DFT results

| formula | symmetry | case | theory | remark | result | measured |
|---|---|---|---|---|---|---|
| TaNbAsP(010) surface | No. 44 | 6.8 Å film | PBEsol | - | mean NN distance 2.498 Å; film thickness (nucleus to nucleus) 5.575 Å; shortest interatomic contact 2.452 Å | - |
| MoSiC₂ | No. 186 | - | rSCAN | - | electronic DOS in a window of about ±0.4 eV centered on the Fermi energy 0.393 states/eV per atom | - |
| ilmenite-type MnGeO3 | R-3 | Sn substituting for Ge, 1 in 8 | PBEsol | - | calculated widest band gap in the vicinity of the Fermi level 0.795 eV; calculated E_LUMO − E_HOMO 0.795 eV | - |
| monoclinic AlNbO4 | C2/m | (001) surface, 12.3 Å film | PBE | - | calculated electronic band gap 3.3 eV | - |
| NaY₂ScS₄ | No. 12 | - | r2SCAN | - | electronic DOS in a window of about ±0.2 eV centered on the Fermi energy 0.339 states/eV per atom | - |
| Fe3Ni2 | C2/m | - | PBE | - | magnetic moment 1.8 μ_B/atom | Fe0.6Ni0.4 (alloy, Fm-3m): saturation moment per atom = 1.82 μB |
| akimotoite (MgSiO₃) | No. 148 | neutral O vacancy, 40-atom cell, from the pure elements | LDA | - | formation energy 7.1 eV | - |
| zincblende CdS(110) surface | - | 8.4 Å film | PBE | - | ionization energy 6.0 eV | CdS (phase not stated): ionisation energy = 6.7 eV (single crystal, (110) face, 1x1 surface) |
| ZnCdIn₄O₈ | No. 216 | - | PBEsol | - | D_calc 6.792 g/cm3; mean NN distance 2.128 Å; unit-cell parameter a 9.078 Å; average bond length from Cd to its 4 closest atoms 2.165 Å; average bond length from Zn to its 4 closest atoms 2.063 Å | - |
| ordered ZnS₀.₅Se₀.₅(010) surface | No. 8 | 7.8 Å film | PBEsol | - | E_surf 0.4 J m⁻² | - |
| Mg₃FeF₈ | No. 65 | - | PW91 | - | largest atomic spin magnetic moment 3.561 Bohr magnetons | - |
| MnZn | Pm-3m | (110) surface, 17.0 Å film | LDA | not the ground state | E_surf 2.6 J m⁻² | - |
| SbAsP₂ | No. 1 | nanosheet, 3 layers | PBE+D3 | doubtful | E_vac − E_F 3.8 eV | - |
| MnP-type NiSi | No. 62 | - | RPBE | - | mean atomic volume 13 Å3/atom | volume = 12.10 Å³/atom (diffraction) |
| fluorite-type NiSi₂ | - | - | PBE | - | heat of formation -0.4 eV/atom | formation enthalpy = -85.8 kJ/mol |
| ordered Cd₀.₈Zn₀.₂Te | No. 44 | - | PBE | - | hole effective mass (harmonic mean over directions) 0.159 mₑ | - |
| Hf2Ti4C3N3 | P1 | neutral Ti-on-Hf antisite (next to 4 C and 2 N), 24-atom cell, from the pure elements | PBEsol | - | formation energy 0.0 eV | - |
| ZrSi₄GeN₈ | No. 82 | - | PBE | - | static dielectric constant 15 | - |
| CuCrBr4 | P2/m | S substituting for Br (next to 1 Cr and 2 Cu), 1 in 16 | HSEsol | - | net spin magnetic moment per cell 11 Bohr magnetons; largest atomic spin magnetic moment 3.008 Bohr magnetons | - |
| Au2O3 | Fdd2 | N substituting for O (2-fold site), 16.7% N | LDA | - | net spin magnetic moment per cell 1 Bohr magnetons; largest atomic spin magnetic moment 0.325 Bohr magnetons | - |
| SrCdSnH₂ | No. 156 | - | PBEsol | - | unit-cell parameter a 4.752 Å; length of lattice vector c 4.692 Å; D_calc 5.804 g/cm3; mean NN distance 2.043 Å; shortest interatomic contact 1.849 Å | - |
| HfZr₂TiN₄ | No. 25 | - | SCAN | - | electronic DOS in a window of about ±0.4 eV centered on the Fermi energy 0.345 states/eV per atom | - |
| WMoSeTe₃ | No. 156 | neutral W-on-Te antisite defect (site 2 of 3), 24-atom cell | PBEsol | doubtful | net spin magnetic moment per cell 0.000 Bohr magnetons | - |
| Sr₂ZrTiO₆ | No. 225 | - | r2SCAN | - | ε_∞ (isotropic average) 4.804; mean long-wavelength refractive index 2.192; optical birefringence (extraordinary minus ordinary) 0.000 | - |
| cubic diamond (C) | - | (111) slab, 10.3 Å film, hydrogen-capped | RPBE | - | calculated electronic band gap 2.6 eV | bulk C (diamond, Fd-3m): band gap = 5.45 eV (298 K) |
| Cu2Sb-type MnAlGe | - | Co atom occupying a Mn lattice site, 12.5% Co | LDA | - | electronic DOS in a window of about ±0.4 eV centered on the Fermi energy 0.590 states/eV per atom; spin polarisation near the Fermi level -35.99 %; net spin magnetic moment per cell 10.72 Bohr magnetons; largest atomic spin magnetic moment 1.760 Bohr magnetons | - |
| Ga2AlPAs2 | P3m1 | (11-20) surface, 7.9 Å film | HSE06@PBE | - | EA 3.9 eV | - |
| InAlO₃(112̄0) surface | No. 161 | 10.4 Å film | PBE+D3 | - | ionization energy 6.6 eV | - |
| NbW2MoS8 | P3m1 | neutral S vacancy (site 8 of 8), 36-atom cell | PBE+D3(BJ) | - | average outward relaxation of the first-neighbor shell around the defect 0.004 Å; maximum change in position of a host atom 0.093 Å | - |
| Ru2Pt | Immm | (001) surface, 4.1 Å film | r2SCAN+D3(BJ)-ATM | - | calculated electronic band gap 0.0 eV | - |
| half-Heusler LiInSn | F-43m | (110) surface, 11.8 Å film | PBEsol | doubtful | electronic DOS in a window of about ±0.2 eV centered on the Fermi energy 0.114 states/eV per atom | - |
| BiSbSTe2 | R3m | sheet, 1 layer | HSE06 | - | calculated direct band gap 1.302 eV | - |